- KTaO3 (potassium tantalum oxide) (Pm-3m, #221), neutral native tantalum interstitial, 40 atoms per supercell: r²SCAN0 (remark: doubtful: the moment doesn't fit the electron count, so bands are partly filled on this k-mesh) computed widest band gap in the vicinity of the Fermi level 1.615 eV, computed energy gap between occupied and unoccupied states 0.000 eV, net magnetic moment of the simulation cell (spin only) 0.750 Bohr magnetons, maximum local spin moment 0.549 Bohr magnetons; vs measured: undoped KTaO3 (Pm-3m): band gap = 3.55 eV (295 K, spectroscopic ellipsometry)
- SrMnCoAs2 (I-4m2, #119), substitutional nickel on the manganese site, 1/5 substitution: PBEsol a 3.879 angstrom, unit cell dimension c 11.82 angstrom, average nearest-neighbor distance at the 4-coordinate dopant site 2.345 angstrom, relative variation of the volume per atom -0.141 %
- (100)-oriented CoPdGe2 surface (Pmn21, #31), d_slab = 5.1 Å: PBE DOS near E_F (about ±0.2 eV) 0.706 states/eV per atom
- Fe3CoNi2 (Pmmm, #47), substitutional zinc on the nickel site, 1/12 substitution: PBE DOS near E_F (about ±0.4 eV) 0.948 states/eV per atom, spin polarisation in the vicinity of the Fermi level -44.38 %, net magnetic moment of the simulation cell (spin only) 62.55 Bohr magnetons, maximum local spin moment 2.643 Bohr magnetons
- (11-20)-oriented Al2PAs surface (R3m, #160), d_slab = 7.9 Å: RPBE IP 5.5 eV
- IrPt2PdSi4 (Pm, #6), neutral palladium vacancy, 32-atom supercell, +2% in-plane biaxial strain, (001)-oriented in the ordered crystal's frame: rVV10 DOS near E_F (about ±0.4 eV) 0.259 states/eV per atom
- ZnCl2 (I-42d), (110) surface, 6.2 Å film: PBE surface energy γ 0.2 J/m^2
- ZrSi2 (zirconium disilicide) (Fddd, #70), (001) slab, d_slab = 6.7 Å: PBE DOS near E_F (about ±0.2 eV) 0.715 states/eV per atom
- HfZrCrN3 (P3m1, #156), substitutional aluminum on the chromium site, 1/6 substitution: PBE a 3.167 angstrom, unit cell dimension c 7.508 angstrom, average nearest-neighbor distance at the 6-coordinate dopant site 2.087 angstrom, relative variation of the volume per atom 0.069 %
- Ba2YNbO6 (barium yttrium niobate) (Fm-3m, #225), (110) slab, d_slab = 8.9 Å: HSE06@PBE computed E_g^dir 3.785 eV; vs measured: bulk Ba2YNbO6 (Fm-3m): band gap = 3.8 eV (powder, diffuse reflectance)
- CrFeSeTe (P3m1): MACE-MPA-0 (machine-learned potential) (remark: without LO-TO splitting) ω_max(Γ) 166 cm^-1
- TiHfCN (R3m, #160), substitutional lead on the hafnium site, 1/7 substitution: PET-MAD-S 1.6 (machine-learned potential) energy of substitution 7.8 eV
- Sn2SiGe5 (Ima2, #46): GFN1-xTB (tight binding) mean atomic volume 26 A^3/atom
- Hf2AgCd (P4mm), neutral Cd interstitial, under -1.5% of biaxial strain in the (001) plane, 32-atom cell, from the pure elements: vdW-DF-C09 (remark: doubtful: it includes the strain energy of another functional's geometry) formation energy 2.9 eV
- Ni2B (dinickel boride) (I4/mcm, #140), (101) slab, d_slab = 6.5 Å: LDA (remark: doubtful: it includes the strain energy of another functional's geometry) surface energy γ 3.2 J/m^2
- Fe3Co3NiPd2 (P31m), (10-10) surface, 7.7 Å film: EAM (force field) surface energy γ 1.9 J/m^2